First-principles data

Gd2Ge2O7 (space group P1), neutral Gd vacancy (site 2 of 4), 44-atom cell, from the pure elements by DFT-PBEsol (remark: doubtful) => formation energy 13.95 eV
Ti3Co2Ga3 (space group P-62m), (10-10) surface, 22.8 Å film by DFT-PBEsol => surface energy 2.51 J/m²
La2NiPtO6 (lanthanum nickel platinum oxide) (space group C2/m), Cr on the Ni site (Cr_Ni), 1 in every 4 substituted by DD-RSH-CAM (remark: not the ground state) => calculated widest gap near the Fermi level 2.596 eV, calculated gap between filled and empty levels 0.000 eV, net spin moment of the cell 10 μB
LaTaO4 (lanthanum tantalum oxide) (space group I41/a), (001) facet, 11.5-Å-thick slab by HSEsol (remark: doubtful: it includes the strain energy of another functional's geometry) => surface energy 0.83 J/m²
MoP2 (molybdenum phosphide) (space group Cmc21), Al on the Mo site (Al_Mo), 1 in every 12 substituted by DFT-PBEsol => density of states within about 0.4 eV of the Fermi level 0.225 states/eV per atom
ordered GeS0.25Se0.75 (space group Pm), Cl on the S site (Cl_S) (site 1 of 2), 1 in every 4 substituted by DFT-HSE06 => calculated widest gap near the Fermi level 1.125 eV, calculated gap between filled and empty levels 0.000 eV; vs experiment: GeS0.25Se0.75 (alloy, Pnma): band gap = 1.27 eV (nanostructure, diffuse reflectance)
ordered Li3Ta0.5Nb0.5O4 (space group P-1) by DFT-PBEsol => volume 9.2 Å³ per atom
Bi2O2Te (space group I4/mmm), Sb on the Te site (Sb_Te), 1 in every 5 substituted by DFT-r2SCAN => substitution energy 1.58 eV
Ga4NPAs2 (100) (space group I-42m), 5.3-Å-thick slab by DFT-HSE06 => electron affinity 4.25 eV
intermetallic Rh3Pt13 (space group Amm2), neutral Rh vacancy (V_Rh) (next to 11 Pt and 1 Rh), supercell size: 32 atoms, chemical potential limit: Rh-rich by DFT (LDA) (remark: doubtful: it includes the strain energy of another functional's geometry) => formation energy 1.29 eV
ordered Hf0.5Zr0.5SnSe4 (space group P3m1), Sb on the Sn site (Sb_Sn) (site 1 of 2), 1 in every 6 substituted by DFT (LDA) => calculated gap between filled and empty levels 0.000 eV
Fe2MnSnN (iron manganese tin nitride) (space group P4/mmm), Cu on the Fe site (Cu_Fe), 1 in every 12 substituted by PET-OMat-S (machine-learned potential) => substitution energy 0.74 eV
K2SCl6 (space group Fm-3m) by PET-MAD-S 1.6+D3(BJ) (machine-learned potential) => shear modulus (Hill average) 14.47 GPa, Young's modulus (Hill average) 35.13 GPa, elastic constant C11 33.92 GPa, elastic constant C12 13.72 GPa, elastic constant C44 18.42 GPa, Poisson's ratio (Hill average) 0.214
intermetallic IrAu2Zn5 (100) (space group I4/mmm), 8.0-Å-thick slab by DFT-r2SCAN (remark: doubtful: the cells may differ in a second way, such as a distortion that only some of them made, so their differences needn't come from the stated change) => distance between the film's outermost nuclei 7.722 Å
MgHfNi2Bi2 (space group I-42d), (110) surface, 4.4 Å film by optB88-vdW (remark: doubtful: it includes the strain energy of another functional's geometry) => surface energy 1.15 J/m²
Ti4Co7Ge6 (space group Im-3m), Sn substituting for Co (6-fold site), 1 in 14 by DFT-PBEsol => lattice constant a 7.686 Å, mean distance from the doped site to its 6 nearest neighbours 2.576 Å, change in volume per atom 5.090 %
intermetallic Ta3Ir5 (space group Pbam) by DFT-PBEsol => calculated band gap 0.00 eV
chalcopyrite InAgSe2, Re on the Ag site (Re_Ag), 1 in every 10 substituted by DFT-r2SCAN (remark: doubtful) => substitution energy 4.00 eV
Y8BTe4Se3 (space group R-3m), I on the Te site (I_Te) (site 1 of 2), 1 in every 8 substituted by vdW-DF3-opt2 => density of states within about 0.4 eV of the Fermi level 0.395 states/eV per atom
Hf3Zr4VN8 (hafnium zirconium vanadium nitride) (space group R-3m) by HSE12 => largest spin moment on one atom 2.166 μB
Sc4AuZnGa2 (space group R-3m) by DFT-HSE06 => density of states within about 0.4 eV of the Fermi level 0.442 states/eV per atom
intermetallic Pd9NiSn2 (space group P4/mmm), Pb on the Sn site (Pb_Sn), 1 in every 4 substituted by DFT-r2SCAN (remark: doubtful: the cells may be in different spin or electronic states, so their differences needn't come from the stated change) => net spin moment of the cell 4.293 μB
PdSe6I2 (space group P-1), atomically thin sheet, 2 ML by r2SCAN+D3(BJ)-ATM => cleavage energy 0.32 J/m²
Ti2Al3 (space group P4/m), Ge substituting for Al (next to 6 Al and 6 Ti), 1 in 24 by DFT-PBEsol => density of states within about 0.4 eV of the Fermi level 0.608 states/eV per atom
2H-AlCuO2, Ag on the Cu site (Ag_Cu), 1 in every 8 substituted by DFT-HSE06 => calculated widest gap near the Fermi level 3.287 eV, calculated gap between filled and empty levels 3.287 eV
intermetallic WIr3, (100)-oriented film, ~9 Å thick ({0001} of the parent hexagonal lattice) by DFT-HSE06 => work function 5.46 eV
intermetallic Mg5Rh6Cu (space group C2/m), Au on the Rh site (Au_Rh) (next to 2 Cu, 6 Mg and 6 Rh), 1 in every 12 substituted by DFT-PBEsol => density of states within about 0.4 eV of the Fermi level 0.791 states/eV per atom
NaCl-type YbAs, Ti on the Yb site (Ti_Yb), 1 in every 16 substituted by DFT-PBEsol => density of states within about 0.4 eV of the Fermi level 4.963 states/eV per atom
Ca3Cu4Si2 (calcium copper silicide) (space group C2/m) by DFT-r2SCAN => volume 19.5 Å³ per atom
La8As4PSe3 (space group R-3m), neutral As vacancy (V_As) (site 1 of 2), calculated in a cell of 32 atoms by DFT-PBEsol => density of states within about 0.4 eV of the Fermi level 0.491 states/eV per atom
intermetallic YAl (001) (space group Cmcm), 11.0-Å-thick slab by DFT-PBEsol => work function 3.50 eV
RuO2 (ruthenium oxide) (space group C2/m) by vdW-DF-cx => density of states within about 0.2 eV of the Fermi level 0.544 states/eV per atom